Calculated properties

monoclinic BaMoAs2O8 (space group C2/m); PW91; largest local spin magnetic moment μ_spin: 1.380 μ_B
trigonal In3Ga3As5Sb (space group P3m1), V(Ga)^0 defect (site 1 of 3), supercell size: 36 atoms; PBEsol; largest local spin magnetic moment μ_spin: 0.116 μ_B
rhombohedral CuCrS2 (space group R3m); PBE; largest local spin magnetic moment μ_spin: 3.175 μ_B; vs measured: ordered moment 2.37 μB (for Cr, by neutron diffraction)
orthorhombic RbCuBr3 (010) surface (space group Pbcn), 18.3 Å thick layer; r2SCAN (remark: not the ground state); largest local spin magnetic moment μ_spin: 0.503 μ_B
CrSBr (space group Pmmn), sheet, 2 layers; HSE06; largest local spin magnetic moment μ_spin: 3.099 μ_B
tetragonal Cs2MnH5F (space group I4mm); r2SCAN; largest local spin magnetic moment μ_spin: 2.988 μ_B
In2AlAs3 (space group P3m1), neutral Al vacancy (site 1 of 2), 48-atom cell; PBE; largest local spin magnetic moment μ_spin: 0.174 μ_B
MgMnTe2 (space group P3m1); PW91+U; largest local spin magnetic moment μ_spin: 4.586 μ_B